## MgTa2O5 (space group Cmc21)
DFT (r2SCAN) results
magnetic moment: 0.00 μ_B/atom

## Cu2Nb2B (space group P2_1/m)
DFT (r2SCAN) results
volumetric mass density: 8.31 g cm⁻³
ΔE vs. competing phases: 79 meV/atom
cohesive energy Ec: 5.65 eV atom⁻¹
DOS at EF: 0.42 per eV per atom

## Ti2SnO4 (space group C2/m)
r²SCAN+U+rVV10 results
E_form: -2.63 eV atom⁻¹

## ZnPdGa2Te5 (space group P3m1)
r²SCAN+rVV10 results
volumetric mass density: 6.26 g cm⁻³
ΔE vs. competing phases: 44 meV/atom
cohesive energy Ec: 3.14 eV atom⁻¹
DOS at EF: 0.18 per eV per atom

## HgLi2SiTe4 (space group I-4)
HSE06 with spin-orbit coupling results
difference between the direct and fundamental band gaps (HSE06+SOC): 0.13 eV
SOC-induced band gap narrowing (HSE06): 0.31 eV

## SbB2O3(CO3) (space group P63/mmc)
r²SCAN+rVV10 results
maximum local magnetic moment: 0.21 μB
saturation magnetization: 0.00 T
energy of the lowest non-ferromagnetic order relative to the ferromagnetic state: -17 meV per magnetic atom

## Pd2S (space group Pbam)
r²SCAN+rVV10 results
E_form: -0.29 eV atom⁻¹

## Zr2MnSrO6 (space group R3)
r²SCAN+U results
shear modulus G: 74 GPa
E: 192 GPa

## Al3O5 (space group Immm)
DFT (r2SCAN) results
volumetric mass density: 3.70 g cm⁻³
ΔE vs. competing phases: 258 meV/atom
cohesive energy Ec: 5.97 eV atom⁻¹

## MnCuLiSe2 (space group P3m1)
DFT (r2SCAN) results
μ₀M (noncollinearity allowed): 0.00 T
net magnetization per magnetic atom after relaxation of the spin directions: 0.00 μB

## Sc7Si3 (space group R-3)
DFT (r2SCAN) results
E_form: -0.62 eV atom⁻¹

## ordered Cs2Te0.25Se0.75 (space group I4/mmm)
DFT (r2SCAN) results
E_form: -1.27 eV atom⁻¹

## Mn4AgAsTe3(001) (space group Pmm2)
r²SCAN+rVV10 results
remark: may be polar
surface energy per unit area: 0.19 J/m²

## GaNi6Co (space group P-6m2), double counting: fixed, bands: pbesol, kelvin: 600
PBEsol+DMFT at 600 K with a fixed double counting, paramagnetic results
Eg (DMFT, paramagnetic): 0.0 eV
mass enhancement m*/m from DFT+DMFT: 1.99
DMFT electronic specific heat coefficient per formula unit: 73.7 mJ/(mol K²)
largest screened local moment along one axis from paramagnetic DMFT: 0.98 μB
largest equal-time local moment along one axis in DMFT: 1.68 μB

## Sc2GeSe5 (space group P1)
r²SCAN+rVV10 results
E_form: -1.33 eV atom⁻¹

## Ru3YTe3O18 (space group R32)
DFT (r2SCAN) results
E_form: -1.23 eV atom⁻¹

## Bi4O2(SO4)S3 (space group P-1)
r²SCAN+rVV10 results
E_form: -1.12 eV atom⁻¹

## In2AsN (space group P41212)
r²SCAN+rVV10 results
volumetric mass density: 6.10 g cm⁻³
ΔE vs. competing phases: 159 meV/atom
cohesive energy Ec: 3.38 eV atom⁻¹
DOS at EF: 0.00 per eV per atom

## VAu5O4 (space group P-1)
r²SCAN+U results
volumetric mass density: 11.48 g cm⁻³
ΔE vs. competing phases: 43 meV/atom
DOS at EF: 0.12 per eV per atom

## WO3 (space group P6mm)
r²SCAN+U results
mean atomic volume: 15.2 Å3/atom
lab value: WO3 (P21/c): volume = 13.24 Å³/atom (diffraction)

## Al3Si4Sb3 (space group C2)
r²SCAN+rVV10 results
mean atomic volume: 25.4 Å3/atom

## Pt2Ni (space group Immm)
DFT (r2SCAN) results
magnetic moment: 0.58 μ_B/atom

## HoCCl6 (space group P2_1/m)
r²SCAN+rVV10 results
remark: 4f moments left out
magnetic moment: 0.00 μ_B/atom

## Sc2Sr3O5Se (space group P4/mmm)
DFT (r2SCAN) results
bulk modulus: 91 GPa